With hybrid DFT (HSE06), we obtain for InAl3P2Sb2 (Amm2) an energy of formation of -0.37 eV per atom. Calculations on ordered Hf<sub>1.5</sub>Ti<sub>0.5</sub>Rh (P4/mmm, #123) with DFT (PBEsol) yield an elastic constant C33 of 216.5 GPa, an elastic constant C44 of 63.88 GPa, a Drude plasma energy (mean over directions) of 3.907 eV, a Drude plasma energy (in the basal plane) of 4.391 eV, a Drude plasma energy (along c) of 2.691 eV and a resistivity times mean free path, ρλ (mean over directions) of 12.22 10⁻¹⁶ Ω m². Calculations on MgCu<sub>2</sub>SiS<sub>2</sub>Se<sub>2</sub> (Fmm2, #42) with SOGGA11 yield a mean electron mass of 0.20 electron masses. With r²SCAN+rVV10, we obtain for Pd<sub>3</sub>In (Pm-3m, #221) an energy of formation of -0.47 eV per atom. Measurements on Pd3In (I4/mmm) find a formation enthalpy of -212.6 kJ/mol (powder, 320 K, liquid-tin solution calorimetry). With hybrid DFT (HSE06), we obtain for AsPO<sub>4</sub> (Cmcm, #63) a volume of 13.6 Å³ per atom. As measured, AsPO4 (Pnma) has a volume of 12.71 Å³/atom (diffraction). Calculations on Sr<sub>3</sub>VO<sub>4</sub> (P2/c, #13) with hybrid DFT (HSE06) yield a net moment of 0.00 μB per atom. Calculations on Nb<sub>3</sub>B<sub>4</sub> (Immm, #71) ((100) in-plane biaxial strain of -2.4%) with r²SCAN+SOC yield a density of states within about 0.2 eV of the Fermi level of 0.262 states/eV per atom, an energy relative to the unstrained cell of 25.09 meV/atom and a mean in-plane stress, positive in tension of -16.73 GPa. With DFT (PBEsol), we obtain for LiZnP (P4/nmm, #129) an elastic constant C13 of 25.03 GPa, an elastic constant C33 of 101.9 GPa, an elastic constant C44 of 25.35 GPa, a Poisson's ratio (Hill average) of 0.287, a longitudinal speed of sound in a polycrystal of 4.994 km/s and a transverse speed of sound in a polycrystal of 2.729 km/s.